Simulation summary

GGA-PBEsol gives KBiHf2O6 (space group No. 25) a formation energy of -2.79 eV/atom.

GGA-PBE gives Ag2Ga2TeSe3 (space group No. 42) a volume of 27.1 Å³/atom.

MACE-MPA-0 (machine-learned potential) gives Fe2PtPd (space group P4/mmm) (-2% biaxial strain in the (100) plane) an energy relative to the unstrained cell of 8.004 meV/atom and a mean in-plane stress, positive in tension of -4.705 GPa.

r²SCAN gives Cd2TiSnO6 (space group No. 146) ((0001)-plane biaxial strain: -1.6%) a mean in-plane stress, positive in tension of -5.244 GPa.

r²SCAN predicts that Sn4S2SeTe (space group No. 6) (remark: doubtful: it includes the strain energy of another functional's geometry) has a formation energy of -0.40 eV/atom.

rev-vdW-DF2 gives PBr3 (space group No. 173) a formation energy of -0.59 eV/atom.

GFN1-xTB (tight binding) gives WMo3S8 (space group No. 25) ((010)-plane biaxial strain: +2%) (remark: doubtful: it relaxed to a cell whose proportions differ from the given one's by over 8%) a mean electron effective mass of 0.79 m_e.

GGA-PBE gives Bi2FeAlO6 (space group R-3) (-2% biaxial strain in the (0001) plane) a lattice constant a of 5.469 Å, a lattice constant c of 13.44 Å, a density of 8.538 g/cm³, a mean distance to the nearest neighbour of 2.018 Å, a shortest distance from O to its first shell of neighbours of 1.917 Å and a longest distance from O to its first shell of neighbours of 2.033 Å.

GGA-PBEsol gives SiO2 (space group P6222) an energy relative to the Pccn structure of -3.80 meV/atom.

GGA-PBE gives TiWCN (space group No. 160) a density of 10.53 g/cm³, a mean distance to the nearest neighbour of 2.135 Å, a lattice constant a of 3.052 Å, a lattice constant c of 15.11 Å and a mean distance from the W site to its 6 nearest neighbours of 2.177 Å.

PBE0 predicts that Sb2O3 (space group No. 164) has a theoretical smallest direct gap of 2.053 eV. Measurements on Sb2O3 (Pccn) find an optical gap of 3.32 eV (taking the transition as direct, at an unstated temperature, by diffuse reflectance, on a powder).

HSE06@PBE predicts that PbZnS2 (space group R3m) has a theoretical band gap of 1.51 eV.

GGA-PBE gives SnWO5 (space group No. 6) (under uniaxial strain of +1.2% in the [100] direction) an energy relative to the unstrained cell of 0.694 meV/atom and a uniaxial stress, positive in tension of 1.382 GPa.

r²SCAN predicts that Cu2ZnSnSSe3 (space group No. 8) ((001)-plane biaxial strain: +3%) has an energy relative to the unstrained cell of 8.825 meV/atom and a mean in-plane stress, positive in tension of 2.101 GPa.

PW91 predicts that TiNiSi4 (space group No. 22) (under 10 GPa) has a density of states within about 0.2 eV of the Fermi level of 0.545 states/eV per atom.

GGA-PBE predicts that CdZnSe2 (space group No. 156) (under 6 GPa) has a theoretical band gap of 0.97 eV. In experiments on CdZnSe2 (alloy, F-43m) at ambient pressure, the band gap is 2.1 eV (experimental value quoted from Adachi's 2009 compilation).

GGA-PBE predicts that zinc-blende GaAs (space group No. 216) has a lattice constant a of 5.748 Å, a density of 5.060 g/cm³ and a mean distance to the nearest neighbour of 2.489 Å. As measured, GaAs (F-43m) has a = 5.653 Å (300 K) and a density of 5.3 g/cm³ (cubic, single crystal).

GGA-PBE predicts that a sheet of SrHfTe6 (remark: doubtful) has a work function of 4.30 eV.

GGA-PBEsol predicts that Al2AsSb (space group R3m) has a lowest optical phonon at the zone centre (negative if imaginary) of 42.24 cm⁻¹.

optB86b-vdW predicts that GaAlPSb (space group P3m1) has a theoretical smallest direct gap of 0.247 eV.

GGA-PBEsol predicts that YAlPAs (space group No. 25) has a theoretical band gap of 0.47 eV.

GGA-PBEsol gives ZrNi6Si6 (space group P6/mmm) (+1.5% uniaxial strain along [0001], other dimensions held) a density of states within about 0.4 eV of the Fermi level of 0.588 states/eV per atom, an energy relative to the unstrained cell of 3.817 meV/atom and a uniaxial stress, positive in tension of 6.563 GPa.

PBE+U predicts that Rb2Mn2Sb2O7 (space group Imm2) has a volume of 22.8 Å³/atom.

r²SCAN gives HfZrTi2O8 (space group C222) a formation energy of -3.57 eV/atom.

SevenNet-l3i5 (machine-learned potential) predicts that MgCdSn2O6 (space group No. 146) ((0001)-plane biaxial strain: +1%) has an energy relative to the unstrained cell of 2.431 meV/atom and a mean in-plane stress, positive in tension of 3.040 GPa.

r²SCAN predicts that D023 HfAl3 (space group I4/mmm) (+2.25% biaxial strain in the (100) plane) has a lattice constant c of 17.44 Å, a density of 6.196 g/cm³, a mean distance to the nearest neighbour of 2.825 Å, a shortest distance from Al to its first shell of neighbours of 2.825 Å, a longest distance from Al to its first shell of neighbours of 3.046 Å and a strain normal to the (100) plane of -1.180 %. When unstrained HfAl3 (I4/mmm) is measured, a = 3.988, c = 17.157 Å (diffraction). When unstrained HfAl3 (I4/mmm) is measured, the density is 6.31 g/cm³ (X-ray).

LDA predicts that W2MoO9 (space group No. 65) ((010)-plane biaxial strain: -1.5%) (remark: doubtful: the gap is so narrow that the bands may be crossed or inverted) has a theoretical smallest direct gap of 0.910 eV.

rigid-ion Morse (force field) predicts that BaSrGe2O6 (space group No. 123) has an elastic constant C44 of 156.5 GPa.

HSE06 gives Ba2RuSnO6 (space group No. 123) (remark: doubtful) a largest spin moment on one atom of 1.126 μB.

GGA-PBEsol gives Nb6InGa (space group No. 200) a density of states within about 0.2 eV of the Fermi level of 1.432 states/eV per atom.

GGA-PBEsol gives BaNbS3 (space group No. 194) a bulk modulus of 56 GPa.

GGA-PBEsol gives MnNiSb6 (space group No. 12) a volume of 23.5 Å³/atom.